Calculated properties

Within DFT (PBE), GaAlTeO6 (space group P-421m) is found to have a mean atomic volume of 10 Å3/atom. Within PET-MAD-S 1.6 (machine-learned potential), tetragonal ZrSiS (space group P4/nmm, tetragonal) is found to have a mean atomic volume of 17 Å3/atom. Experimentally, it has a volume of 16.86 Å³/atom (diffraction). hexagonal TcN (space group P63/mmc, hexagonal) (+2.4% (0001) biaxial strain) was studied in DFT (PBE), where its mean atomic volume equals 10 Å3/atom. monoclinic PbK2GeO4 (space group C2, monoclinic) was studied in LAK, where its mean atomic volume equals 18 Å3/atom. monoclinic Hg4S3Se (space group Pm, monoclinic) was studied in Stillinger-Weber (force field), where its mean atomic volume equals 26 Å3/atom. rhombohedral Ni4CoSi10 (space group R-3m, rhombohedral) (at p = 3 GPa) was studied in DFT (PBEsol), where its mean atomic volume equals 13 Å3/atom. 1T-HfSe2 was studied in vdW-DF-C09, where its mean atomic volume equals 24 Å3/atom. Within DFT (PBEsol), CsFe2SiAs (space group I4mm) (+1% biaxial strain in the (001) plane) is found to have a mean atomic volume of 21 Å3/atom. Within DFT (r2SCAN), rhombohedral Ga4C (space group R-3m, rhombohedral) (+0.5% (0001) biaxial strain) is found to have a mean atomic volume of 19 Å3/atom. Within DFT (PBEsol), Cs2LiInBr6 (space group Fm-3m) (at 1.5 GPa) is found to have a mean atomic volume of 30 Å3/atom. Within DFT (PBEsol), rhombohedral BiNbLi2Se6 (space group R-3, rhombohedral) is found to have a mean atomic volume of 22 Å3/atom. Within RPBE, In3AlP4 (space group P3m1) is found to have a mean atomic volume of 26 Å3/atom.